Simulation summary

Crystal  Space group  System  Functional  Remark  Result  observed
orthorhombic NbVW  #74  -  HSE06  -  elastic Debye temperature 388.2 K  -
TiRhP  F-43m  -  MS2  -  volume 16 Å³ per atom  -
2H-MoTe2  P63/mmc  -1% uniaxial strain along [0001]  rev-vdW-DF2  -  computed band gap 0.7 eV  unstrained MoTe2 (2H hexagonal, P63/mmc): band gap = 0.83 eV
monoclinic Pb2HgSn3Se6  #12  -1% uniaxial strain along [010]  PBEsol  -  lowest optical phonon at the zone centre (negative if imaginary) 18.99 cm⁻¹  -
TaMoW3  I4mm  -  SevenNet-l3i5 (machine-learned potential)  -  bulk modulus 278 GPa  -
trigonal Sc2AlN3  #164  -0.5% biaxial strain in the (0001) plane  HSE06  -  computed smallest direct gap 3.021 eV  -
cubic inverse perovskite Sr3GeO  -  -  PBEsol  -  volume 25 Å³ per atom  Sr3GeO (Pnma): volume = 25.73 Å³/atom (diffraction)
In4N2PBi  P3m1  -  r²SCAN  without LO-TO splitting  highest zone-center phonon 591 cm⁻¹  -